DFT results

BaCuF4 in Cmc21, -1% uniaxial strain along [100]; r2SCAN; calculated bandgap energy 0.00 eV
zinc-blende AlAs in F-43m, -3% uniaxial strain along [111]; GW (G₀W₀@PBE); calculated bandgap energy 1.84 eV; vs experiment: unstrained AlAs (F-43m): band gap 2.2 eV (0 K)
lonsdaleite (C) in P6_3/mmc; HSE06@PBE; calculated bandgap energy 4.34 eV; vs experiment: C (diamond, Fd-3m): band gap 5.4 eV (0 K)
Ni3Co3FeMn in R-3m, biaxial ε_∥ = +0.8%, (0001) plane; PBEsol; calculated bandgap energy 0.00 eV
ZnSiN2 in P3m1; PBE; calculated bandgap energy 0.61 eV
Sn3CuHf5 in P6_3/mcm, biaxial ε_∥ = -1%, (0001) plane; r2SCAN; calculated bandgap energy 0.00 eV
InF3 in Pm-3m; r2SCAN; calculated bandgap energy 4.85 eV; vs experiment: InF3 (R-3c): band gap 8.2 eV
Hf2Cu2RbCsN4 in I-42m, biaxial ε_∥ = +0.5%, (001) plane; HSEsol; calculated bandgap energy 1.15 eV
Zr2CaBaO6 in P4/mmm, at a pressure of 2.5 GPa; PBEsol; calculated bandgap energy 3.21 eV
MoW3Te8 in Pmm2, biaxial ε_∥ = +3%, (010) plane; HSE06@PBE; calculated bandgap energy 0.95 eV
rock-salt ZnO in Fm-3m, +4.5% shear strain between [110] and [001]; HSE06@PBE; calculated bandgap energy 2.37 eV; vs experiment: unstrained ZnO (P63mc): band gap 3.2 eV (bulk)
Ge3Si in P3m1; r2SCAN; calculated bandgap energy 0.42 eV
WHfO5 in Pm; PBEsol; calculated bandgap energy 0.42 eV
Ge2Sb2Te5 in Cm; TASK; calculated bandgap energy 0.00 eV; vs experiment: Ge2Sb2Te5 (hexagonal): optical gap 0.5 eV (degenerate p-type, Burstein-Moss shifted)
SnSi2Ge3 in P3m1, biaxial ε_∥ = +3%, (0001) plane; PBEsol; calculated bandgap energy 0.00 eV
CdMgSSe in Pmm2, -3% biaxial (001) strain at constant perpendicular cell length; HSE06; calculated bandgap energy 2.87 eV
GeSb2S4, nanosheet; rev-vdW-DF2 (remark: doubtful: the gap is so narrow that the bands may be crossed or inverted); calculated bandgap energy 0.08 eV
CdMgS2 in P3m1, +1.5% uniaxial strain parallel to [11-20]; r2SCAN; calculated bandgap energy 2.39 eV
BeInP in P4/nmm; HSE06; calculated bandgap energy 0.00 eV
YScAlN3 in P3m1; GW (G₀W₀@LDA); calculated bandgap energy 1.22 eV
corundum (Al2O3); PBEsol; calculated bandgap energy 5.71 eV; vs experiment: band gap 8.8 eV
AlGaN2 in C2; RPBE; calculated bandgap energy 2.28 eV
SnZr2Hf2O10 in R-3m; PBEsol; calculated bandgap energy 2.83 eV
NiPtSi in F-43m, +3% biaxial (110) strain at constant perpendicular cell length; PBE; calculated bandgap energy 0.00 eV; vs experiment: unstrained NiPtSi (P-62m): band gap 0 eV (metallic, no gap)
SiC in Amm2; GW (G₀W₀@PBE); calculated bandgap energy 0.96 eV; vs experiment: SiC (4H, P63mc): band gap 3.2 eV (scanning tunnelling spectroscopy)
Nb2TaSrC6 in Cm, biaxial ε_∥ = -2.4%, (010) plane; PBE; calculated bandgap energy 0.00 eV
Bi4SnTe7 in P-3m1; vdW-DF-C09; calculated bandgap energy 0.36 eV
2H-CuYO2; r2SCAN+rVV10; calculated bandgap energy 2.91 eV; vs experiment: CuYO2 (phase not stated): optical gap 3.5 eV
GaIn4P5 in R3m; r2SCAN; calculated bandgap energy 0.92 eV; vs experiment: Ga0.2In0.8P (alloy, F-43m): band gap 1.54 eV (single crystal, 300 K, direct, absorption)
PtBaF6 in R-3; HSE06@PBE; calculated bandgap energy 4.76 eV
CrB-type YSi, biaxial ε_∥ = +1.2%, (100) plane; PBE; calculated bandgap energy 0.00 eV; vs experiment: unstrained YSi (Cmcm): band gap 0 eV (metallic, no gap)
monoclinic SnK2Br6, biaxial ε_∥ = -0.5%, (001) plane; PBEsol; calculated bandgap energy 1.71 eV